Benchmark for Pd17Se15 (Pm-3m)

Density. Calculations give 8.13 g/cm³ with r2SCAN and 8.6 g/cm³ with LDA. Experiment gives 8.3 g/cm³ (palladseite, synthetic) and 8.33 g/cm³ (palladseite, calculated from X-ray cell).

Volume. Calculations give 18.05 Å³/atom with LDA and 19.12 Å³/atom with r2SCAN. In the lab it is 18.64 Å³/atom (diffraction).

Band gap. Calculations give 0.00 eV with LDA, 0.00 eV with r2SCAN and 0.00 eV with HSE06. In the lab it is 0 eV (a metal, no gap).